1. BaSr3Si4N8 [Cm]: PET-MAD-S 1.6 (machine-learned potential) Γ-point frequency of the computational cell's topmost phonon branch 1080 cm-1, energy of mixing ΔE<sub>mix</sub> (reference states: BaSiN<sub>2</sub> and SrSiN<sub>2</sub>, both in space group Cmce) 10.22 meV/atom
2. (110) ScInN<sub>2</sub> surface [P4/mmm], 9.1 Å film: HSE06 electron affinity (EA) 3.39 eV
3. (11-20) lanthanum oxyselenide surface [P-3m1], 8.1 Å film: PBE+D3(BJ) ionization potential (IP) 4.00 eV
4. (001) tetragonal cesium superoxide surface [I4/mmm], 7.1 Å film: r2SCAN (remark: doubtful: it includes the strain energy of another functional's geometry) E<sub>surf</sub> 0.13 J/m^2
5. NbRu<sub>2</sub>Ti [Fm-3m]: SevenNet-0 (machine-learned potential) cell volume per atom 15.4 Å³/atom
6. CaYAgGe [C2/m]: MACE-MPA-0 (machine-learned potential) (remark: without LO-TO splitting) top zone-centre optical mode 185 cm-1
7. K<sub>2</sub>Hg<sub>2</sub>BiSb [P-6m2], neutral Bi monovacancy, 24-atom cell: PBEsol (remark: doubtful: the moment doesn't fit the electron count, so bands are partly filled on this k-mesh) total magnetic moment per cell 0.777 μB, maximum site-projected spin moment 0.044 μB
8. CdZnSe2 [Cm], (010) surface, 10.3 Å film: LDA electron affinity (EA) 4.21 eV
9. monoclinic copper germanium sulfide: PBE unit-cell edge length a 6.492 Å, unit-cell edge length b 11.31 Å, lattice constant c 6.535 Å, density 4.335 g cm⁻³, ⟨d<sub>NN</sub>⟩ 2.275 Å, β (conventional cell) 109.2 ° [lab value: a = 6.44, b = 11.32, c = 6.43 Å (on the paper's own axes), density = 4.36 g/cm³]
10. Mg<sub>3</sub>Zn<sub>2</sub>O<sub>5</sub> [C2/m], Zn-site Cu, 1 in 6: PBE+U+D3(BJ) calculated highest occupied to lowest unoccupied eigenvalue gap 1.435 eV
11. PtTe [R-3m], sheet, 1 layer: r2SCAN+D3(BJ) calculated bandgap 0.00 eV [lab value: bulk PtTe (R-3m): band gap = 0 eV (a metal, no gap)]
12. (11-20) SnGe surface [R-3m], 6.5 Å film, hydrogen-capped: LDA calculated E<sub>g</sub>^dir 0.954 eV
13. GeSi<sub>3</sub>C<sub>3</sub>Sn [R3m], neutral Si monovacancy (site 3 of 3), 32-atom cell, from the pure elements: PBE (remark: doubtful: it includes the strain energy of another functional's geometry) ΔE<sub>f</sub> -1.34 eV
14. Ta<sub>3</sub>TiC<sub>4</sub> [Pmmm]: PW91 (remark: doubtful) density of electronic states g(E) within roughly 0.4 eV on either side of the Fermi level 0.331 states/eV per atom
15. Y<sub>2</sub>ScInN<sub>4</sub> [C2/m]: PBE directionally averaged hole effective mass (harmonic mean) 0.580 mₑ
16. Hf<sub>2</sub>CoNi<sub>3</sub>Si<sub>4</sub> [Cm]: PET-OMat-S (machine-learned potential) modulus of rigidity (Hill average) 69.84 GPa, E<sub>VRH</sub> 185.1 GPa
17. Sn3SSe5 [P3m1]: PBE0@PBE calculated largest gap near E<sub>F</sub> 1.806 eV, calculated highest occupied to lowest unoccupied eigenvalue gap 1.806 eV [lab value: Sn3SSe5 (alloy, P-3m1): optical gap = 1.41 eV (300 K, piezoreflectance)]
18. pyrite-type iridium oxide: MS2 density of electronic states g(E) within roughly 0.4 eV on either side of the Fermi level 0.624 states/eV per atom
19. (100) Pt<sub>2</sub>GeSi surface [Pmn2<sub>1</sub>], 7.3 Å film: PBE (remark: doubtful: it includes the strain energy of another functional's geometry) E<sub>surf</sub> 1.24 J/m^2
20. Hf<sub>2</sub>TiNb<sub>3</sub>N<sub>6</sub> [P3m1], N-site O (site 6 of 6), 4.17% O: PBE density of electronic states g(E) within roughly 0.4 eV on either side of the Fermi level 0.330 states/eV per atom
21. MgHgSe<sub>2</sub> [P3m1]: LDA cell volume per atom 26.6 Å³/atom
22. Ni2B [I4/mcm], Ga substituting for B, 25% Ga: PBEsol density of electronic states g(E) within roughly 0.4 eV on either side of the Fermi level 0.709 states/eV per atom
23. Zr<sub>3</sub>Si<sub>3</sub>N<sub>8</sub> [R3]: PET-OMAD-S (machine-learned potential) E<sub>f</sub> -1.24 eV/atom
24. (010) calcium plumbate surface [Pbam], 19.8 Å film: PBE+D3 (remark: doubtful: it includes the strain energy of another functional's geometry) E<sub>surf</sub> 1.36 J/m^2
25. (010) In<sub>2</sub>Ga<sub>3</sub>P<sub>2</sub>As<sub>3</sub> surface [Imm2], 4.1 Å film: PET-OMat-S (machine-learned potential) E<sub>surf</sub> 0.44 J/m^2
26. SrCu2Sb2 [P4/nmm], (100) surface, 6.8 Å film: PBEsol E<sub>vac</sub> − E<sub>F</sub> 4.11 eV
27. Sb4Se3Te3 [Pm]: PBE+D3(BJ) E<sub>f</sub> -0.19 eV/atom
28. Mo<sub>4</sub>S<sub>3</sub>Te<sub>5</sub> [P3m1], neutral O in an interstitial position, 36-atom cell: rev-vdW-DF2 maximum host-atom displacement Δr<sub>max</sub> 1.662 Å
29. 1T-hafnium disulfide, free-standing 2D crystal, 1 layer: PBE0@PBE calculated bandgap 2.80 eV [lab value: HfS2 (P-3m1): band gap = 1.96 eV (n-type)]
30. B2 NiGa, Ni-site Mn, 1 in 16: PBE unit-cell edge length a 2.921 Å, average nearest-neighbor distance at the 8-coordinate dopant site 2.541 Å, volumetric strain based on volume per atom 0.266 %
31. Bi<sub>2</sub>Sb<sub>4</sub>TeSe<sub>8</sub>, free-standing 2D crystal: PBEsol ionization potential (IP) 5.51 eV
32. (100) VNbO<sub>4</sub> surface [P-42<sub>1</sub>m], 7.0 Å film: PBEsol ⟨d<sub>NN</sub>⟩ 1.885 Å, z<sub>max</sub> − z<sub>min</sub> of the slab's atomic positions 6.724 Å, minimum distance between any two atoms 1.829 Å